Computed values

## Ga6PN5 in P31m, no. 157, +0.5% biaxial strain in the (0001) plane
DFT (PBEsol) results
average volume per atom: 13 Å³ per atom

## TiTaNbC3 in I4mm, no. 107, +1.6% biaxial strain in the (001) plane
r2SCAN meta-GGA results
average volume per atom: 11 Å³ per atom

## δ′-NbN in P6_3/mmc, no. 194, +1% uniaxial strain along [0001]
MACE-MPA-0 (machine-learned potential) results
average volume per atom: 11 Å³ per atom
measured: unstrained NbN (P63/mmc): volume = 10.55 Å³/atom (diffraction)

## RuW2NbO8 in Cmmm, no. 65, at 6 GPa
DFT (PBE) results
average volume per atom: 11 Å³ per atom

## alpha-Sn, at 2 GPa
DFT (PBEsol) results
average volume per atom: 33 Å³ per atom
measured: Sn (Fd-3m) at ambient pressure: volume = 34.19 Å³/atom (diffraction)

## CuAgBr2 in R3m, no. 160, -2% uniaxial strain along [0001]
DFT (PBEsol) results
average volume per atom: 25 Å³ per atom

## NbSiC2 in P3m1, no. 156, -1.5% uniaxial strain along [1-100]
CHGNet 0.3.0 (machine-learned potential) results
average volume per atom: 12 Å³ per atom

## α-CsPbI3 in Pm-3m, no. 221
r2SCAN+rVV10 results
average volume per atom: 50 Å³ per atom
measured: CsPbI3 (Pnma): volume = 47.46 Å³/atom (295 K, diffraction)

## HfZrTi2O8 in C222, no. 21
PET-MAD-S 1.6 (machine-learned potential) results
average volume per atom: 13 Å³ per atom

## spinel CoNi2S4 in Fd-3m, +1.2% biaxial strain in the (001) plane
DFT (PBEsol) results
average volume per atom: 14 Å³ per atom

## SnF2 in P41212, started as P212121
PET-OMAD-S (machine-learned potential) results
average volume per atom: 18 Å³ per atom
measured: SnF2 (P212121): volume = 18.11 Å³/atom (diffraction)

## MgCdSSe in Pmm2, no. 25
PET-OMat-S (machine-learned potential) results
average volume per atom: 26 Å³ per atom

## HgZn3S4 in P3m1, no. 156, +1.5% biaxial strain in the (0001) plane
PET-OMat-S (machine-learned potential) results
average volume per atom: 22 Å³ per atom

## FeSi-type OsSi in P213
MACE-MPA-0 (machine-learned potential) results
average volume per atom: 13 Å³ per atom
measured: volume = 13.22 Å³/atom (diffraction)

## MnFe2Ni3 in P4/mmm, no. 123, +1% biaxial strain in the (001) plane
MACE-MPA-0 (machine-learned potential) results
average volume per atom: 12 Å³ per atom

## InAgO in P4/mmm, no. 123
DFT (PBE) results
average volume per atom: 18 Å³ per atom

## Fe5Ni in R-3m, no. 166
MACE-MPA-0 (machine-learned potential) results
average volume per atom: 14 Å³ per atom

## xenotime-type LuPO4, at 5 GPa
PET-OMAD-S (machine-learned potential) results
average volume per atom: 11 Å³ per atom
measured: LuPO4 (I41/amd) at ambient pressure: volume = 11.44 Å³/atom (298 K, diffraction)

## In2PAs in P-4m2, no. 115, +0.75% uniaxial strain along [001]
GFN1-xTB (tight binding) results
average volume per atom: 27 Å³ per atom

## Y2Se3 in R-3m
PBE+D3(BJ) results
average volume per atom: 27 Å³ per atom

## HfSSe in P3m1, -1% uniaxial strain along [11-20]
PET-OMAD-S+D3(BJ) (machine-learned potential) results
average volume per atom: 21 Å³ per atom

## K2NiF4-type Ba2SnO4
DFT (PBEsol) results
average volume per atom: 16 Å³ per atom
measured: volume = 16.17 Å³/atom (diffraction)

## NbMoN2 in Pmm2, no. 25, -1.2% biaxial strain in the (001) plane
DFT (PBEsol) results
average volume per atom: 10 Å³ per atom

## InBPAs in P3m1, no. 156, +1.6% biaxial strain in the (10-10) plane
DFT-LDA results
average volume per atom: 19 Å³ per atom